Simulation summary

orthorhombic Ta3CB2 in Amm2 was studied in r2SCAN, where its formation energy equals -0.40 eV per atom.
rhombohedral ZnMg6Se7 in R-3m was studied in MACE-MPA-0 (machine-learned potential), where its formation energy equals -1.12 eV per atom.
stannite SnNiCu2S4 was studied in MACE-MPA-0 (machine-learned potential), where its formation energy equals -0.33 eV per atom.
Within PBEsol, a freestanding sheet of ZrCl2 is found to have a formation energy of -1.76 eV per atom.
Within WC, cubic PbSnSr2O6 in Fm-3m (remark: doubtful: it includes the strain energy of another functional's geometry) is found to have a formation energy of -1.97 eV per atom.
Within rev-vdW-DF2, hexagonal Mo2HfWS8 in P-6m2 is found to have a formation energy of -1.08 eV per atom.
Within PBE, monoclinic Zn7HgS6Se2 in Cm is found to have a formation energy of -0.69 eV per atom.
tetragonal TiSnSr2O6 in P4/mmm was studied in MS2 (remark: doubtful: it includes the strain energy of another functional's geometry), where its formation energy equals -2.89 eV per atom.
Within PBEsol, tetragonal Hf2PbSrO6 in I-42m is found to have a formation energy of -3.08 eV per atom.
Within PBE, tetragonal AgNa2TlO2 in I4mm is found to have a formation energy of -0.86 eV per atom.
Hf2Zr5N7 in C2/m (C2/m order with 33% unlike pairs) was studied in PBEsol, where its formation energy equals -1.98 eV per atom.
cubic Co7Hf4Ge6 in Im-3m was studied in MACE-MPA-0 (machine-learned potential), where its formation energy equals -0.59 eV per atom.
Within LDA, trigonal MoZrSe3Te in P3m1 (remark: doubtful: it includes the strain energy of another functional's geometry) is found to have a formation energy of -0.75 eV per atom.
Li6BiAsO8 in P2 was studied in PBEsol, where its formation energy equals -1.76 eV per atom.
cubic PbClI in F-43m was studied in PBE, where its formation energy equals -0.90 eV per atom.
Within PET-OMAD-S+D3(BJ) (machine-learned potential), rhombohedral Bi2SeTe2 in R3m is found to have a formation energy of -0.26 eV per atom. When Bi2SeTe2 (R-3m) is measured, the formation enthalpy is -102 kJ/mol (at 298 K, by electromotive force measurements).